First-principles data

cubic Ba1 Zn1 (Pm-3m, No. 221); MS2; D(E) averaged from about 0.4 eV below to about 0.4 eV above E_F: 0.825 states/eV per atom
GdAgO2 (R-3m); HSE12s; calculated energy gap: 3.89 eV
NiAu3 (P4/mmm); HSE06; D(E) averaged from about 0.2 eV below to about 0.2 eV above E_F: 0.315 states/eV per atom; average Fermi velocity: 8.037 10⁵ m/s
triclinic H4 Rb4 S3 Te1 (P1, No. 1), constrained to the K4H4TeS3 lattice; PBEsol; softest optical mode frequency at q = 0 (negative if unstable): 34.79 1/cm
rhombohedral F6 Ni1 Pt1 (R-3, No. 148), under biaxial strain of -0.75% in the (10-10) plane; PBEsol; largest on-site spin moment: 1.609 μ_B; E_strained − E_unstrained: 0.405 meV/atom; mean in-plane stress σ_∥ (positive = tensile): -0.717 GPa
CsIrTe2 (R-3m), +0.75% uniaxial strain along [0001]; AM05; calculated energy gap: 0.81 eV
cubic F1 O1 Sc1 (F-43m, No. 216); PBEsol; cell volume per atom: 10.6 Å³ per atom; vs lab value: F1 O1 Sc1 (P21/c): volume 11.46 Å³/atom (diffraction)
tetragonal Al1 La2 Te1 (P4/mmm, No. 123); LDA; D(E) averaged from about 0.2 eV below to about 0.2 eV above E_F: 0.777 states/eV per atom; average Fermi velocity: 3.164 10⁵ m/s
stannite-type CuZn2GaS4; r2SCAN; softest optical mode frequency at q = 0 (negative if unstable): 87.36 1/cm; lattice thermal conductivity (κ_xx + κ_yy + κ_zz)/3 at 300 K: 15.69 W/m·K; lattice contribution to the thermal conductivity normal to the c axis at 300 K: 15.38 W/m·K; phonon thermal conductivity along the c-axis at 300 K: 16.30 W/m·K; Tr(κ_L)/3 at 300 K with zero isotopic mass variance: 15.95 W/m·K
KLiTa2O6 (Fm-3m); SevenNet-l3i5 (machine-learned potential); cell volume per atom: 12.8 Å³ per atom
hexagonal Fr1 Sc1 Se2 (P63/mmc, No. 194); SG4; enthalpy of formation: -1.51 eV per atom
orthorhombic Nb1 Si4 Ti1 (F222, No. 22); PBEsol; longitudinal sound velocity v_l (polycrystalline): 8.325 km s⁻¹; polycrystalline shear wave velocity: 5.134 km s⁻¹; Debye temperature from elastic wave velocities: 698.0 K
tetragonal C4 Nb1 Ta5 (P4/m, No. 83); LDA+SOC; D(E) averaged from about 0.2 eV below to about 0.2 eV above E_F: 0.419 states/eV per atom
tetragonal Au1 Cu3 Li2 (P4/mmm, No. 123), constrained to the Pd2AuCu3 lattice; PBEsol (remark: without LO-TO splitting); highest phonon wavenumber at q = 0 (without LO–TO splitting): 396 1/cm
half-Heusler ErPtBi, constrained to the ErPtSb lattice; PBEsol+SOC; calculated energy gap: 0.00 eV
cubic Ni1 Pt3 Si8 (Pm-3m, No. 221); MS-B86bl; enthalpy of formation: -0.38 eV per atom
Ti2Ni2InBi (I-42d); r2SCAN+rVV10 (remark: doubtful); average electron effective mass: 0.80 mₑ
rhombohedral In2 S1 Se2 (R-3m, No. 166); r2SCAN; hole effective mass m_h* harmonically averaged over directions: 0.763 mₑ
tetragonal In1 Pt5 Si1 (P4/mmm, No. 123); TM; enthalpy of formation: -0.56 eV per atom
tetragonal Ba1 Sr2 Y1 (P4/mmm, No. 123); PBEsol; softest optical mode frequency at q = 0 (negative if unstable): 45.18 1/cm
trigonal Ga2 La1 Mg1 Ni2 (P-3m1, No. 164), at a pressure of 9 GPa; HSEsol; cell volume per atom: 16.2 Å³ per atom
ZrV3C4 (Pm-3m); WC (remark: without LO-TO splitting); highest phonon wavenumber at q = 0 (without LO–TO splitting): 789 1/cm
cubic Mg1 S2 (Pa-3, No. 205), under biaxial strain of +2% in the (001) plane; HSE06; calculated minimum direct band gap: 3.755 eV
orthorhombic Ba1 Cl2 O4 Sb2 Sr1 (Amm2, No. 38); GW (G₀W₀@r2SCAN); calculated energy gap: 4.68 eV